Q: What does WC give for PtSb (space group F-43m) (remark: doubtful: it includes the strain energy of another functional's geometry)?
A: The energy difference ΔE with respect to the P63/mmc phase is 361.3 meV per atom.

Task: estimate the GGA-PBEsol result for ordered Ge<sub>0.5</sub>Si<sub>0.5</sub>O<sub>2</sub> (space group Cmmm) (-3% biaxial strain in the (001) plane).
Answer: wavenumber of the lowest-lying optical phonon at the Brillouin zone centre (negative if imaginary) 171.0 cm⁻¹ and ε<sub>∞</sub> (isotropic average) 3.826

Task: estimate the GGA-PBE result for BaGeF<sub>6</sub> (space group R-3m) (+2.4% biaxial strain in the (0001) plane, other dimensions held).
Answer: wavenumber of the lowest-lying optical phonon at the Brillouin zone centre (negative if imaginary) 52.98 cm⁻¹

Task: estimate the GGA-PBEsol result for InAlAsSb (space group R3m) (on the lattice of InGaAsSb).
Answer: mean distance to the closest neighbouring atom 2.613 Å and average of the 4 shortest interatomic distances from the Al site 2.598 Å

Q: What does CHGNet 0.3.0 (machine-learned potential) give for Ir?
A: The isotropic shear modulus μ (Hill approximation) is 76.32 GPa, the Young's modulus (Voigt–Reuss–Hill average) is 213.5 GPa, the C<sub>11</sub> is 432.4 GPa, the C<sub>12</sub> is 309.7 GPa, the C<sub>44</sub> is 88.31 GPa and the ν<sub>H</sub> is 0.399.
Experimentally, Ir (Fm-3m) has a shear modulus of 220 GPa (298 K), a Young's modulus of 520 GPa (fcc), a C11 of 580 GPa (single crystal, 300 K), a C12 of 242 GPa (single crystal, 300 K), a C44 of 256 GPa (fcc, 298 K) and a Poisson's ratio of 0.26.

Q: What does GGA-PBEsol give for Ga<sub>3</sub>Te<sub>2</sub>S (space group P3m1) (P3m1 order with 33% unlike pairs)?
A: The mean atomic volume is 22.0 A^3/atom.

Q: What does PET-OMat-S (machine-learned potential) give for ordered ZrSb<sub>1.25</sub>P<sub>0.75</sub> (space group Pm)?
A: The wavenumber of the lowest-lying optical phonon at the Brillouin zone centre (negative if imaginary) is 66.78 cm⁻¹.

Task: estimate the GGA-PBEsol result for B2 W<sub>0.5</sub>Mo<sub>0.5</sub>.
Answer: electronic DOS in a window of about ±0.2 eV centered on the Fermi energy 0.520 states/eV per atom, average v<sub>F</sub> 6.401 10⁵ m/s, directionally averaged bare plasma frequency 7.675 eV and direction-averaged ρλ 6.981 10⁻¹⁶ Ω m²

Q: What does PW91 give for ordered LiCl<sub>0.8</sub>Br<sub>0.2</sub> (space group I4/mmm) (at 16 GPa)?
A: The harmonic average of the effective mass of holes over crystal directions is 0.752 m_e.

Q: What does GGA-PBEsol give for VWN (space group P4/nmm) (on the lattice of ZrWN)?
A: The mean distance to the closest neighbouring atom is 2.098 Å and the average distance from the V site to its first coordination shell is 2.068 Å.

Task: estimate the r²SCAN result for Zn<sub>3</sub>SSe<sub>2</sub> (space group Cmc2<sub>1</sub>).
Answer: harmonic average of the effective mass of holes over crystal directions 0.399 m_e

Q: What does MACE-MPA-0 (machine-learned potential) give for Pt6TeSe5 (space group R32)?
A: The ΔH<sub>f</sub> is -0.11 eV atom⁻¹.